Calculated properties

Task: estimate the r2SCAN+rVV10 result for the (110) surface plane of NiSc2Mg (No. 123) (6.8 Å thick film).
Answer: calculated band gap 0.0 eV

Task: estimate the r2SCAN meta-GGA result for the (010) surface of PtPd5GeSi2 (Amm2) (22.3 Å film).
Answer: density of states within about 0.2 eV of the Fermi level 0.205 states/eV per atom

Task: estimate the r2SCAN+rVV10 result for the (10-11) surface plane of Fe7V6 (No. 166) (11.8 Å thick film) (remark: doubtful).
Answer: work function 4.1 eV

Q: What does r2SCAN meta-GGA give for the (100) surface of Sr2RuCuO6 (I4/m) (7.9 Å film) (remark: doubtful)?
A: The work function is 5.4 eV.

Q: What does r2SCAN meta-GGA give for the (10-11) surface of Y4RuIr2 (R-3m) (8.1 Å film)?
A: The work function is 2.7 eV.

Task: estimate the r2SCAN meta-GGA result for Ru2VTi3Si4 (No. 38).
Answer: density 5.892 g/cm³, mean distance to the nearest neighbour 2.440 Å, lattice constant a 3.830 Å, lattice constant b 8.739 Å, lattice constant c 8.573 Å and mean distance from Ti to its 15 nearest neighbours 2.907 Å

Q: What does SevenNet-0 (machine-learned potential) give for F_O (next to 3 Ge) in GeSiO4 (No. 47) (1 out of 32)?
A: The substitution energy is 0.3 eV.

Q: What does HSE06 hybrid DFT give for Hf_W in WAs2 (tungsten diarsenide) (No. 12) (1 out of 12)?
A: The substitution energy is -1.9 eV.

Task: estimate the r2SCAN meta-GGA result for the (100) surface plane of Sn2Ge3SeTe4 (No. 44) (6.3 Å thick film).
Answer: electron affinity 4.5 eV

Q: What does SG4 give for the (11-20) surface plane of AlAu2Ca (No. 166) (8.9 Å thick film) (remark: doubtful: it includes the strain energy of another functional's geometry)?
A: The surface energy is 1.1 J/m².

Task: estimate the r2SCAN meta-GGA result for C substituting for N (site 5 of 6) in Zn3Al2Zr3N8 (Cm) (1 in 16).
Answer: substitution energy 3.6 eV

Task: estimate the optB86b-vdW result for In4MnMgS8 (No. 160) (remark: not the ground state).
Answer: density of states within about 0.4 eV of the Fermi level 0.117 states/eV per atom, spin polarisation near the Fermi level 74.41 % and largest spin moment on one atom 4.191 μB

Task: estimate the r2SCANh result for V_O (q = 0) (5-fold site) in NbCrSr2O6 (No. 12) (calculated in a cell of 30 atoms) (remark: not the ground state).
Answer: calculated widest gap near the Fermi level 0.606 eV, calculated gap between filled and empty levels 0.606 eV, net spin moment of the cell 9 μB and largest spin moment on one atom 2.916 μB
Measurements on undoped NbCrSr2O6 (Fm-3m) find a band gap of 2.36 eV (diffuse reflectance).

Q: What does r2SCAN meta-GGA give for the (11-20) surface plane of Ga2ZnPdSc4 (No. 166) (9.3 Å thick film)?
A: The mean distance to the nearest neighbour is 2.777 Å, the distance between the film's outermost nuclei is 7.296 Å and the shortest distance between two atoms is 2.643 Å.

Q: What does HSE06 hybrid DFT give for a (110) surface slab of GaInYLa (thickness of about 8 Å, with substitution of the outermost In by Tl)?
A: The calculated band gap is 0.0 eV.

Task: estimate the HSEsol result for Pb4GeTe5 (No. 79).
Answer: calculated band gap 1.2 eV

Q: What does DFT (PBEsol) give for Pb5Sc4Ge3 (No. 8)?
A: The bulk modulus is 68 GPa.

Q: What does WC give for a neutral Cd vacancy in CdGa2O4 (P-42m) (28-atom cell)?
A: The net spin moment of the cell is 2 μB and the largest spin moment on one atom is 0.391 μB.

Q: What does r2SCAN meta-GGA give for the (100) surface plane of Ni5Ta (No. 65) (5.4 Å thick film)?
A: The calculated band gap is 0.0 eV.

Task: estimate the r2SCAN meta-GGA result for the (10-10) surface of PtAg5 (P-62m) (17.0 Å film).
Answer: work function 4.2 eV

Q: What does r2SCAN+D3(BJ)-ATM give for the (110) surface plane of Cs2Sb (No. 62) (8.8 Å thick film)?
A: The ionization potential is 1.4 eV.

Task: estimate the HSE06 hybrid DFT result for Zn_Co in full-Heusler AlCo2Mn (1 out of 16).
Answer: density of states within about 0.4 eV of the Fermi level 0.417 states/eV per atom, spin polarisation near the Fermi level -34.75 %, net spin moment of the cell 45.11 μB and largest spin moment on one atom 3.510 μB

Task: estimate the DFT-LDA result for Li_Pb (next to 6 Se) in Pb5Se2Te3 (No. 12) (1 out of 15) (remark: doubtful: it includes the strain energy of another functional's geometry).
Answer: substitution energy -0.4 eV

Q: What does OFR2 give for Te substituting for Cl (6-fold site) in CsLiCl2 (P4/nmm) (1 in 16)?
A: The net spin moment of the cell is 1.001 μB and the largest spin moment on one atom is 0.416 μB.